First-principles data

| Formula | Space group | System | Functional | Mean atomic volume [Å3/atom] | lab value |
|---|---|---|---|---|---|
| VAlCSi | R3m | - | PBE | 12 | - |
| ordered GeS0.25Se0.75 | Pm | -1% uniaxial strain parallel to [010] | rev-vdW-DF2 | 23 | - |
| NaLaZr2O6 | I-42m | external pressure of 4 GPa | PBEsol | 13 | - |
| Na11Li3Co2O9 | P3 | - | PBE+U | 13 | - |
| Al3As2Sb | I-4m2 | - | PBE | 26 | - |
| alpha-quartz GeO2 | P3121 | - | PBEsol | 14 | volume 13.54 Å³/atom (298 K, diffraction) |
| In3Al2GaP3As3 | Cm | - | PBEsol | 24 | - |
| C15 NbCr2 | Fd-3m | +1% equibiaxial strain in (111) | PBE | 14 | unstrained NbCr2 (Fd-3m): volume 14.13 Å³/atom (diffraction) |
| In4Al2As3Sb3 | P3m1 | +1.6% uniaxial strain parallel to [11-20] | PET-OMat-S (machine-learned potential) | 31 | - |
| W3MoO12 | P4 | - | PBEsol | 14 | - |
| gamma-Li3AsO4 | Pnma | +0.75% biaxial strain in the (001) plane | PBE | 11 | - |
| CsPbI3 | P4/mbm | +1% equibiaxial strain in (001) | PET-MAD-S 1.6+D3(BJ) (machine-learned potential) | 49 | unstrained CsPbI3 (Pnma): volume 47.46 Å³/atom (295 K, diffraction) |
| CdSnAs2 | R3m | - | PET-OMAD-S (machine-learned potential) | 28 | - |
| Sb2Te3 | C2/m | - | r2SCAN+D3(BJ) | 33 | Sb2Te3 (R-3m): volume 31.97 Å³/atom (302 K, diffraction) |
| HfTi4S3Se7 | P3m1 | +2.4% equibiaxial strain in (0001) | PBE+D3(BJ) | 21 | - |
| AlMoRhCo | Pmmm | external pressure of 7.5 GPa | PBE | 13 | - |
| Mg2ScV | Pmmm | magnetic ordering: ferromagnetic | PBE | 21 | - |
| HfTi3O8 | Cmmm | - | GFN1-xTB (tight binding) | 10 | - |
| In3Ga2P2As3 | R3m | +1% biaxial strain in the (0001) plane | SevenNet-0 (machine-learned potential) | 26 | - |
| diopside (CaMgSi2O6) | C2/c | -2% biaxial strain in the (001) plane | PBEsol | 11 | unstrained CaMgSi2O6 (C2/c): volume 10.93 Å³/atom (10 K, diffraction) |
| ordered Ga0.4Al0.6As | I-4m2 | -1.6% equibiaxial strain in (001) | revPBE+D3(BJ) | 22 | - |
| GaAlNP | Pmm2 | -0.5% equibiaxial strain in (001) | PBE | 15 | - |
| ordered Al0.25In0.75As | P-43m | - | SevenNet-0 (machine-learned potential) | 28 | - |
| Hf2ZrS5Se | P3m1 | -1.5% biaxial strain in the (0001) plane | PBE+D3(BJ) | 22 | - |
| CaFe2O4 | Cmcm | - | SevenNet-0 (machine-learned potential) | 11 | - |
| WC-type NbN | - | +3% uniaxial strain parallel to [1-100] | r2SCAN | 11 | unstrained NbN (P-6m2): volume 10.44 Å³/atom (diffraction) |
| SiO2 | P212121 | - | PBE | 15 | volume 15.57 Å³/atom (diffraction) |
| CoAgCu2 | Pmm2 | +1.6% uniaxial strain parallel to [001] | PET-OMat-S (machine-learned potential) | 13 | - |
| PtCo3Si4 | Pm | - | PBE | 13 | - |
| Fe3Ni2 | P4/mmm | -1.2% equibiaxial strain in (001) | PBE | 11 | - |
| cubic CsSnI3 | Pm-3m | - | PBE | 50 | CsSnI3 (Pnma): volume 43.59 Å³/atom (300 K, diffraction) |
| PtNiSn2 | P-3m1 | - | PBE | 19 | - |